Benchmark for PbC10N2H8Br2 (C2/m)

Volume: calculated: r2SCAN+rVV10 13.35 Å³/atom | expt.: 13.91 Å³/atom (293 K, diffraction)